| formula | space group | case | measured | functional | remark | result |
|---|---|---|---|---|---|---|
| NaTaN2 | #122 | neutral nitrogen monovacancy (VN), 32-atom simulation cell | - | revPBE0 | - | calculated max. energy gap near EF 1.871 eV; calculated occupied-unoccupied gap 1.234 eV; cell spin magnetic moment 1 μ_B; largest local magnetic moment (spin contribution) 0.084 μ_B |
| BaV3O8 | P21/m | Ga substituting for V (site 3 of 3), 1 in 12 | - | HSE06 hybrid DFT | doubtful | calculated max. energy gap near EF 1.644 eV |
| davemaoite (CaSiO3) | #221 | bismuth substituting for silicon (BiSi), sublattice concentration 1/8 | - | HISS | - | calculated max. energy gap near EF 3.443 eV; calculated occupied-unoccupied gap 1.317 eV; cell spin magnetic moment 1 μ_B; largest local magnetic moment (spin contribution) 0.258 μ_B |
| sodalite-type Ca4Al6O13 | - | - | - | AM05 | - | calculated max. energy gap near EF 4.179 eV; calculated occupied-unoccupied gap 4.179 eV |
| ZnSeO3 | #62 | - | - | DD-RSH-CAM | - | calculated max. energy gap near EF 6.407 eV; calculated occupied-unoccupied gap 6.407 eV |
| GaAl2As2Sb | #44 | indium substituting for gallium (InGa), sublattice concentration 1/9 | - | HSE06 hybrid DFT | - | calculated max. energy gap near EF 1.723 eV; calculated occupied-unoccupied gap 1.723 eV |
| Li5CuO4 | C2/m | Cd substituting for Cu, 1 in 7 | - | PBE0 | - | calculated max. energy gap near EF 2.450 eV; calculated occupied-unoccupied gap 2.450 eV; cell spin magnetic moment 1 μ_B; largest local magnetic moment (spin contribution) 0.204 μ_B |
| YGaSe2 | #166 | neutral selenium on the gallium site (SeGa), 28-atom simulation cell | - | mBJ | - | calculated max. energy gap near EF 0.744 eV; calculated occupied-unoccupied gap 0.000 eV |
| AlNbO4 | #3 | - | - | r2SCAN meta-GGA | - | calculated max. energy gap near EF 3.769 eV; calculated occupied-unoccupied gap 3.769 eV |
| Na2MnGeO4 | #7 | iron substituting for manganese (FeMn), sublattice concentration 1/4 | - | r2SCAN meta-GGA | - | calculated max. energy gap near EF 1.496 eV; calculated occupied-unoccupied gap 0.000 eV |
| InGa3P3As | #160 | antimony substituting for arsenic (SbAs), sublattice concentration 1/4 | - | MN15 | - | calculated max. energy gap near EF 2.098 eV; calculated occupied-unoccupied gap 2.098 eV |
| MnSb2S4 | #2 | phosphorus substituting for sulfur (PS) (site 4 of 4), sublattice concentration 1/16 | undoped MnSb2S4 (phase not stated): band gap 1.0 eV (600 to 750 K, thermal gap, electrical conductivity) | r²SCAN+rVV10 | not the ground state | calculated max. energy gap near EF 0.361 eV; calculated occupied-unoccupied gap 0.000 eV |
| CdInGaO4 | #8 | copper substituting for cadmium (CuCd), sublattice concentration 1/4 | - | HSE06 hybrid DFT | - | calculated max. energy gap near EF 2.009 eV; calculated occupied-unoccupied gap 2.009 eV; cell spin magnetic moment 1 μ_B; largest local magnetic moment (spin contribution) 0.763 μ_B |
| wurtzite-stannite Ag2HgSnSe4 | - | bismuth substituting for silver (BiAg), sublattice concentration 1/8 | - | optB86b-vdW | - | calculated max. energy gap near EF 0.312 eV; calculated occupied-unoccupied gap 0.312 eV |
| MnBi2Se4 | #141 | neutral selenium on the bismuth site (SeBi), 28-atom simulation cell | - | HSE06 hybrid DFT | doubtful | calculated max. energy gap near EF 0.421 eV; cell spin magnetic moment 1 μ_B |
| Cs2Co3S4 | #12 | - | - | HSE06 hybrid DFT | - | calculated max. energy gap near EF 2.003 eV; calculated occupied-unoccupied gap 2.003 eV; largest local magnetic moment (spin contribution) 2.622 μ_B |
| CoZnSnO4 | #74 | - | - | r²SCAN+rVV10 | - | calculated max. energy gap near EF 0.300 eV; calculated occupied-unoccupied gap 0.300 eV |
| ordered Si0.5Ge0.4Sn0.1 | #5 | antimony substituting for tin (SbSn), doped with 16.7% antimony | - | mBJ | doubtful: the k-mesh, or the interpolation on it, may be too coarse | calculated max. energy gap near EF 0.900 eV |
| K3BiO4 | #2 | neutral potassium monovacancy (VK) (site 1 of 3), 32-atom simulation cell | - | HSE06 hybrid DFT | - | calculated max. energy gap near EF 1.956 eV; calculated occupied-unoccupied gap 1.956 eV; cell spin magnetic moment 1 μ_B; largest local magnetic moment (spin contribution) 0.811 μ_B |
| trirutile-type MgBi2O6 | - | iron substituting for bismuth (FeBi), sublattice concentration 1/8 | MgBi2O6 (P42/mnm): band gap 1.8 eV (approximate, n-type conducting) | PBE0-1/3 | - | calculated max. energy gap near EF 2.234 eV; calculated occupied-unoccupied gap 2.234 eV; cell spin magnetic moment 3 μ_B; largest local magnetic moment (spin contribution) 3.069 μ_B |
| Ni3Se4O10Cl2 | #12 | bismuth substituting for selenium (BiSe), sublattice concentration 1/8 | - | HSE03 | not the ground state | calculated max. energy gap near EF 1.466 eV; calculated occupied-unoccupied gap 0.755 eV; cell spin magnetic moment 11 μ_B; largest local magnetic moment (spin contribution) 1.741 μ_B |
| La3SbO3 | P-1 | - | - | HSE06 hybrid DFT | - | calculated max. energy gap near EF 1.327 eV; calculated occupied-unoccupied gap 1.327 eV |
| SiGe | Imm2 | - | Si0.5Ge0.5 (alloy, amorphous): optical gap 1.43 eV (film, hydrogenated a-Si,Ge:H, about 50 at.% Ge, magnetron sputtered, Tauc plot) | GFN1-xTB (tight binding) | - | calculated max. energy gap near EF 0.232 eV; calculated occupied-unoccupied gap 0.232 eV |
| CuSiO3 | Pmma | Se substituting for O (2-fold site), 1 in 18 | undoped CuSiO3 (dehydrated dioptase, R-3): band gap 3.52 eV (powder, 300 K, UV-VIS reflectance) | HSE06+D3(BJ) | not the ground state; doubtful | calculated max. energy gap near EF 3.095 eV |
| Al7P3As4 | Cm | - | - | DFT (PBEsol) | - | calculated max. energy gap near EF 1.289 eV; calculated occupied-unoccupied gap 1.289 eV |
| MnV2ZrO6 | #146 | - | - | r2SCAN meta-GGA | - | calculated max. energy gap near EF 0.292 eV; calculated occupied-unoccupied gap 0.000 eV |
| NaScAs2O7 | C2 | neutral O vacancy (site 1 of 4), 33-atom cell | - | HSE06 hybrid DFT | - | calculated max. energy gap near EF 3.971 eV; calculated occupied-unoccupied gap 3.971 eV |
| CdHg2S2Se | C2 | neutral Hg interstitial, 24-atom cell | - | HSE06+D3(BJ) | - | calculated max. energy gap near EF 0.975 eV; calculated occupied-unoccupied gap 0.975 eV |
| GaAl3P2Sb2 | Cm | Te substituting for Sb (site 2 of 2), 1 in 12 | - | r²SCAN+rVV10+SOC | - | calculated max. energy gap near EF 0.785 eV; calculated occupied-unoccupied gap 0.000 eV |
| PdPt3S4 | P42/m | - | - | PBE0 | - | calculated max. energy gap near EF 1.952 eV; calculated occupied-unoccupied gap 1.952 eV |
| CdCN2 | #166 | - | - | RS-DDH | - | calculated max. energy gap near EF 4.303 eV; calculated occupied-unoccupied gap 4.303 eV |
| Mg2Cd3Zn3S8 | #6 | neutral cadmium monovacancy (VCd) (site 2 of 3), 32-atom simulation cell | - | DFT (PBEsol) | - | calculated max. energy gap near EF 1.780 eV; calculated occupied-unoccupied gap 0.000 eV |